Q: What does rev-vdW-DF2 give for NaRbAu2 (Fm-3m)?
A: The cell volume per atom is 28.3 A^3/atom.

Task: estimate the DFT-PBE result for Hf$_{3}$TiO$_{8}$ (Pmm2).
Answer: cell volume per atom 11.2 A^3/atom

Q: What does SCAN give for Li$_{2}$ZnSnS$_{4}$ (Pmn2$_{1}$)?
A: The hole effective mass (harmonic mean over directions) is 0.794 m₀.

Q: What does DFT-r2SCAN give for Sc$_{2}$PbSnO$_{6}$ (R3) ([1-100], [11-20] shear strain component = +6.75%)?
A: The CBM effective mass is 0.79 m₀.

Q: What does DFT-PBE give for TiGe (P63/mmc) (remark: without LO-TO splitting)?
A: The ω$_{max}$(Γ) is 317 cm^-1.

Task: estimate the Stillinger-Weber (force field) result for an atomically thin sheet of Mo$_{3}$S$_{5}$Te (biaxially strained in plane by +1%).
Answer: strain energy 2.221 meV/atom and mean in-plane 2D stress (positive = tensile) 1.165 N/m

Task: estimate the PBEsol+D3(BJ) result for chalcopyrite CuGaTe$_{2}$.
Answer: E$_{form}$ -0.07 eV atom⁻¹
Measurements on it find a formation enthalpy of -168.2 kJ/mol.

Q: What does DFT-PBEsol give for TlAlPAs (Pmn21)?
A: The cell volume per atom is 24.6 A^3/atom.

Task: estimate the DFT (LDA) result for MgAl$_{2}$ (Fd-3m) (under biaxial strain of +1.5% in the (001) plane, other dimensions fixed).
Answer: average DOS within approximately ±0.2 eV of the Fermi level 0.358 states/eV per atom

Q: What does DFT-PBE give for argutite (GeO$_{2}$) (remark: doubtful: it includes the strain energy of another functional's geometry)?
A: The ΔE relative to Ima2 is -52.40 meV/atom.

Q: What does DFT-PBEsol give for Cd$_{6}$S$_{5}$Se (P-3m1)?
A: The second-order elastic constant C$_{44}$ is 40.65 GPa, the polycrystalline Poisson's ratio ν (Hill average) is 0.308, the longitudinal sound velocity v$_{l}$ (polycrystalline) is 4.566 km s⁻¹, the polycrystalline transverse sound velocity is 2.407 km s⁻¹ and the Debye temperature from elastic constants is 294.4 K.

Task: estimate the DFT-PBE result for NaTl3Li4S4 (P-43m).
Answer: density 4.355 g/cm3, ⟨d$_{NN}$⟩ 2.844 Å, lattice parameter a 6.709 Å and mean bond length between the Tl site and its 4 nearest neighbours 2.975 Å

Q: What does DFT-PBEsol give for K$_{2}$Ag$_{2}$SeTe (P4mm) (+1.6% uniaxial strain parallel to [001])?
A: The cell volume per atom is 27.4 A^3/atom.

Task: estimate the DFT-PBEsol result for CsGaRe$_{2}$O$_{6}$ (P4/mmm).
Answer: average DOS within approximately ±0.2 eV of the Fermi level 0.582 states/eV per atom and spin polarisation of the electronic states near the Fermi level -15.24 %

Q: What does GFN1-xTB (tight binding) give for dhcp Cu?
A: The lowest zone-centre optic mode frequency (negative when imaginary) is 48.41 cm^-1.

Task: estimate the rev-vdW-DF2 result for WMoTe$_{4}$ (P-6m2).
Answer: E$_{form}$ -0.15 eV atom⁻¹

Q: What does DFT (LDA) give for Ge$_{2}$Sb$_{2}$Se$_{5}$ (Cm)?
A: The E$_{form}$ is -0.21 eV atom⁻¹.

Q: What does PET-OMat-S+D3(BJ) (machine-learned potential) give for Ga2InN3 (P-3m1) (+2% uniaxial strain along [11-20])?
A: The cell volume per atom is 10.7 A^3/atom.

Q: What does PET-OMat-S (machine-learned potential) give for LaPt2Si2 (P4/nmm)?
A: The cell volume per atom is 18.5 A^3/atom.

Q: What does DFT-PBEsol give for Ge$_{7}$Si (C2/m) ((001) biaxial strain, ε = -0.5%)?
A: The cell volume per atom is 22.4 A^3/atom.

Q: What does DFT-PBE give for PrMnPb$_{2}$ (P-62m)?
A: The cell volume per atom is 28.4 A^3/atom.

Q: What does DFT-r2SCAN give for rock-salt ScN (Fm-3m) (under 15 GPa pressure)?
A: The cell volume per atom is 10.8 A^3/atom.
As measured, ScN (Fm-3m) at ambient pressure has a volume of 11.39 Å³/atom (diffraction).

Task: estimate the DFT (LDA) result for MoPt2-type VPt$_{2}$.
Answer: calculated band-gap energy 0.00 eV

Q: What does GFN1-xTB (tight binding) give for alpha-Si$_{3}$N$_{4}$ (P31c) ((0001) biaxial strain, ε = +0.5%)?
A: The strain energy is 0.617 meV/atom and the average in-plane normal stress (+ tensile, − compressive) is 1.756 GPa.

Task: estimate the MACE-MPA-0 (machine-learned potential) result for TlIn$_{3}$SbBi$_{3}$ (Amm2) ((001) biaxial strain, ε = -1.5%).
Answer: cell volume per atom 30.7 A^3/atom

Task: estimate the PBE+D3(BJ) result for W$_{2}$Nb$_{2}$S$_{7}$Se (Pm).
Answer: average DOS within approximately ±0.4 eV of the Fermi level 0.445 states/eV per atom

Q: What does DFT-r2SCAN give for Ti2SeS (P-6m2)?
A: The average DOS within approximately ±0.2 eV of the Fermi level is 0.598 states/eV per atom and the Fermi velocity averaged over the Fermi surface is 2.370 10⁵ m/s.

Task: estimate the r²SCAN0 result for cubic SrTiO$_{3}$ (Pm-3m) (+1.5% uniaxial strain parallel to [001]).
Answer: calculated smallest direct gap 4.591 eV
In the lab, unstrained SrTiO3 (Pm-3m) shows a smallest direct gap of 3.85 eV (spectroscopic ellipsometry at room temperature).

Task: estimate the DFT-PBE result for Ti$_{4}$AlN$_{3}$ (P6$_{3}$/mmc).
Answer: lattice parameter a 2.994 Å, c lattice constant 23.48 Å, density 4.747 g/cm3 and ⟨d$_{NN}$⟩ 2.187 Å
Experimentally, it has a = 2.99, c = 23.37 Å and a density of 4.7 g/cm³ (413 MAX phase).

Q: What does DFT-PBE give for Ga$_{2}$NP (P3m1) (P3m1 ordering, 38% unlike pairs)?
A: The cell volume per atom is 16.1 A^3/atom.

Task: estimate the SevenNet-l3i5 (machine-learned potential) result for Ga$_{6}$AlN$_{7}$ (C2/m) ((100) biaxial strain, ε = +1%).
Answer: cell volume per atom 9.6 A^3/atom

Task: estimate the DFT-PBE result for Ag2Bi (P6/mmm).
Answer: cell volume per atom 22.8 A^3/atom